Computed values

compound, symmetry, case, measured, theory, remark, result
Bi4As2SeS3, Cm, -, -, PBEsol+SOC, doubtful: it includes the strain energy of another functional's geometry, energy of mixing from Bi2AsS2 and Bi2AsSe2 in the C2/m structure 3.553 meV/atom
Ag5BrI4, I4/mmm, "under biaxial strain of +2% in the (110) plane, other dimensions fixed", -, HSE06 hybrid DFT, -, calculated smallest direct gap 3.259 eV
Pd2B, Pnnm, +2% uniaxial deformation along [001], unstrained Pd2B (Pnnm): volume 12.47 Å³/atom (diffraction), r2SCAN meta-GGA, -, volume 12.8 Å³ per atom
Pd3Cs2Se4, Fmmm, -, -, SevenNet-l3i5 (machine-learned potential), -, formation energy -0.76 eV per atom